compound & space group & system & functional & remark & result & measured \\
\hline
ScY2GaN4 & R-3m & - & DFT (PBEsol) & - & bulk modulus K 188 GPa & - \\
tetragonal Ti$_2$AlCu & #99 & - & DFT (PBE) & - & calculated E$_g$ 0.00 eV & - \\
zinc-blende ZnS & - & -2.4% uniaxial deformation along [111] & PET-OMAD-S (machine-learned potential) & - & average lattice thermal conductivity at 300 K 44.12 W m-1 K-1; 300 K lattice thermal conductivity (LTC) transverse to the c axis 45.36 W m-1 K-1; phonon thermal conductivity along the c-axis at 300 K 41.62 W m-1 K-1; average lattice thermal conductivity of the isotopically pure crystal at 300 K 51.64 W m-1 K-1 & ZnS (cubic, F-43m): thermal conductivity = 27 W/(m K) (single crystal, undoped); unstrained ZnS (cubic, F-43m): thermal conductivity = 0.27 W/(cm K) (300 K) \\
tetragonal rutile SnO$_2$ & - & (001) biaxial strain, ε = +1.5% & DFT (PBEsol) & - & bulk modulus K 171 GPa & unstrained SnO2 (P42/mnm): bulk modulus = 203 GPa (polycrystal, 293 K, adiabatic) \\
cubic SrTe & #225 & at the lattice parameters of BaTe & GW (G₀W₀@PBE) & - & calculated E$_g$ 3.12 eV & unstrained SrTe (Fm-3m): smallest direct gap = 3.6 eV (optical spectroscopy) \\
FeSi-type RuSi & P213 & - & DFT (PBEsol) & without LO-TO splitting & ω$_{max}$(Γ) 447 1/cm & - \\
tetragonal ordered Ge$_{0.5}$Si$_{0.5}$C & #115 & (100) biaxial strain, ε = +2% & HSE06@PBE & - & calculated E$_g$ 2.19 eV & - \\
trigonal ordered In$_{0.5}$Sc$_{0.5}$N & #156 & - & DFT (PBEsol) & - & CBM effective mass 0.20 mₑ & - \\
cubic BaF$_2$ & - & (111) biaxial strain, ε = -3% & RPBE & - & calculated E$_g$ 6.80 eV & unstrained BaF2 (cubic fluorite, Fm-3m): band gap = 11.0 eV \\
rhombohedral RbInSe$_2$ & #166 & - & PET-OMAD-S (machine-learned potential) & - & softest optical mode frequency at q = 0 (negative if unstable) 63.95 1/cm & - \\
tetragonal Ta$_2$Mo$_2$CN & #119 & - & DFT (r2SCAN) & - & in-plane ρλ product 12.54 10⁻¹⁶ Ω m²; ρ$_0$ × λ (∥ c) 11.06 10⁻¹⁶ Ω m²; ν$_{VRH}$ 0.269; polycrystalline longitudinal sound velocity 6.245 km/s; isotropic aggregate V$_S$ 3.513 km/s; Θ$_D$ (elastic) 497.9 K & - \\
trigonal GeSi$_2$ & #156 & - & PET-OMAD-S (machine-learned potential) & - & mean atomic volume 20.8 Å3/atom & - \\
trigonal InBPSb & #156 & - & RPBE & doubtful & CBM effective mass 0.28 mₑ & - \\
beta1-Cu$_3$Al & - & +2.4% biaxial strain parallel to (001), zero out-of-plane strain & EAM (force field) & without LO-TO splitting & ω$_{max}$(Γ) 332 1/cm & - \\
cubic WRu$_2$In & #225 & - & DFT (PBEsol) & - & calculated E$_g$ 0.00 eV & - \\
3C-SiC & F-43m & - & PBE0 & - & calculated E$_g$ 2.98 eV & band gap = 2.3 eV (β (cubic, 3C)) \\
rhombohedral RbYS$_2$ & #166 & (0001) biaxial strain, ε = -2% & HSE06@PBE & - & calculated minimum vertical band gap 3.882 eV & - \\
hexagonal Ti$_2$Ga & #194 & - & DFT (r2SCAN) & - & mean atomic volume 16.0 Å3/atom & volume = 16.15 Å³/atom (diffraction) \\
tetragonal LiCdPS$_4$ & #82 & - & PET-OMat-S (machine-learned potential) & - & average lattice thermal conductivity at 300 K 1.998 W m-1 K-1; 300 K lattice thermal conductivity (LTC) transverse to the c axis 1.918 W m-1 K-1; phonon thermal conductivity along the c-axis at 300 K 2.157 W m-1 K-1; average lattice thermal conductivity of the isotopically pure crystal at 300 K 2.007 W m-1 K-1 & - \\
tetragonal ordered In$_{0.75}$Al$_{0.25}$P & #115 & - & DFT (PBEsol) & - & Hill-averaged shear modulus G$_H$ 34.95 GPa; Young's modulus (Voigt–Reuss–Hill average) 90.12 GPa; elastic stiffness constant C$_{11}$ 125.9 GPa; elastic stiffness constant C$_{12}$ 32.87 GPa; elastic stiffness constant C$_{13}$ 55.98 GPa & - \\
TaRuRhAl & P4mm & - & DFT (r2SCAN) & - & crystal density 11.75 g/cc; average nearest-neighbor distance ⟨d$_{NN}$⟩ 2.618 Å; lattice parameter a 3.003 Å; length of lattice vector c 6.454 Å; ⟨d⟩ from the Ta site to its 14 NNs 2.883 Å & - \\
MgCdSe2 & P3m1 & - & PET-OMAD-S (machine-learned potential) & - & bulk modulus K 47 GPa & - \\
Nb2C & P-3m1 & at 3 GPa & DFT (PBEsol) & doubtful & phonon-limited in-plane resistivity ρ$_{ab}$ at 300 K 34.11 uOhm cm; e-ph resistivity at 300 K (I ∥ c) 33.09 uOhm cm; λ$_{ep}$ 0.411; electron mean free path at 300 K 7.175 nm & Nb2C (hcp, P63/mmc) at ambient pressure: resistivity = 65 μΩ cm (298 K) \\
Hf2Pd & I4/mmm & +1% biaxial strain in the (001) plane & DFT (PBEsol) & without LO-TO splitting & ω$_{max}$(Γ) 173 1/cm & - \\
cubic ordered SrTe$_{0.25}$S$_{0.75}$ & #221 & - & HSE06+D3(BJ) & - & calculated E$_g$ 3.01 eV & - \\
zinc-blende CdSe & F-43m & - & DFT (r2SCAN) & - & mean atomic volume 28.9 Å3/atom & CdSe (P63mc): volume = 28.05 Å³/atom (diffraction) \\
trigonal SrMg$_2$Bi$_2$ & #164 & - & DFT (PBEsol) & without LO-TO splitting & ω$_{max}$(Γ) 226 1/cm & - \\
zinc-blende BP & #216 & -0.5% uniaxial deformation along [110] & PBEsol+D3(BJ) & - & mean atomic volume 11.3 Å3/atom & unstrained BP (F-43m): volume = 11.68 Å³/atom (diffraction) \\
hexagonal CdS & - & - & PBE+D3(BJ) & - & calculated minimum vertical band gap 1.114 eV & band gap = 2.58 eV (at 1.3 K) \\
cubic LiCu$_2$Ge & #225 & - & PET-OMAD-S (machine-learned potential) & - & Hill-averaged shear modulus G$_H$ 37.24 GPa; Young's modulus (Voigt–Reuss–Hill average) 99.20 GPa; elastic stiffness constant C$_{11}$ 111.4 GPa; elastic stiffness constant C$_{12}$ 91.84 GPa; elastic stiffness constant C$_{44}$ 82.95 GPa; ν$_{VRH}$ 0.332 & - \\
rock-salt CsCl & - & - & HSE06@PBE & - & calculated minimum vertical band gap 6.351 eV & CsCl (Pm-3m): band gap = 8.1 eV \\
hexagonal CsVBr$_3$ & #194 & at the lattice parameters of CsCdBr$_3$ & DFT (PBEsol) & - & magnetic moment 0.60 μB/atom & - \\